DFT results

| Compound | Space group | System | lab value | Theory | Cell volume per atom [Å^3/atom] |
|---|---|---|---|---|---|
| RhPdBe$_2$ | P4/mmm | - | - | r2SCAN meta-GGA | 11 |
| CaCS3 | R-3c | - | - | HSE06 hybrid DFT | 23 |
| KTaTe$_2$ | P6$_3$/mmc | - | - | HSE06+D3 | 26 |
| ordered Hf$_{0.5}$Zr$_{0.5}$B | Amm2 | - | - | r2SCAN meta-GGA | 13 |
| Bi2PbCd | P4/mmm | - | - | r2SCAN+rVV10 | 29 |
| LiNi$_2$Ga$_3$ | P-3m1 | - | - | r2SCAN meta-GGA | 12 |
| Ca$_3$Y$_6$Cu$_5$Si$_5$ | P-6m2 | - | - | r2SCAN meta-GGA | 24 |
| Ba2MoO5 | P4mm | - | - | optB86b-vdW | 17 |
| LiLaBi$_2$ | P4/nmm | - | - | r2SCAN+rVV10 | 28 |
| tetragonal scheelite BiVO$_4$ | - | - | BiVO4 (Pbcn): volume = 13.51 Å³/atom (diffraction) | r2SCAN meta-GGA | 13 |
| Y$_3$Th$_{12}$P$_{16}$ | Im-3m | - | - | r2SCAN meta-GGA | 26 |
| TlLaO2 | R3m | - | - | r2SCAN meta-GGA | 20 |
| Y3HgInCl12 | C2/m | - | - | r2SCAN+rVV10 | 25 |
| IrPd$_6$Pt$_9$P$_2$ | Cm | - | - | r2SCAN meta-GGA | 15 |
| CsSm$_2$CuSe$_4$ | Cmcm | - | volume = 27.88 Å³/atom (diffraction) | r2SCAN meta-GGA | 28 |
| NaLuGe | F-43m | - | - | r2SCAN meta-GGA | 26 |
| TaW$_2$S$_6$ | Cm | - | - | optB88-vdW | 19 |
| InTe | R3m | - | InTe (Fm-3m): volume = 29.22 Å³/atom (diffraction) | r2SCAN+rVV10 | 36 |
| spinel HgAl$_2$S$_4$ | - | - | HgAl2S4 (I-4): volume = 22.07 Å³/atom (diffraction) | r2SCAN meta-GGA | 20 |
| PbTaS$_2$ | P6$_3$/mmc | - | - | r2SCAN meta-GGA | 22 |
| Rb4UO5 | I4/m | - | - | r2SCAN meta-GGA | 24 |
| ScNb$_2$AlC$_2$ | P6$_3$/mmc | - | - | r2SCAN meta-GGA | 14 |
| K$_2$TaSbO$_6$ | R-3m | - | - | r2SCAN meta-GGA | 13 |
| Tl$_3$POS$_3$ | R3m | - | - | r2SCAN+rVV10 | 24 |
| Cs2SrTa2O7 | R-3m | - | - | r2SCAN meta-GGA | 25 |
| CoPdP | P4/nmm | - | - | r2SCAN meta-GGA | 12 |
| Li4GeSi | R3m | - | - | r2SCAN meta-GGA | 17 |
| Bi3OTe2 | P-3m1 | - | - | r2SCAN+rVV10 | 29 |
| KNbNF3 | Cc | no spin | - | r2SCAN+rVV10 | 15 |
| MgAl | P4/nmm | - | - | DFT (PBEsol) | 19 |
| TaSbS$_2$ | P-6m2 | - | - | r2SCAN meta-GGA | 21 |
| KClF$_2$ | R-3m | - | - | HSE06 hybrid DFT | 24 |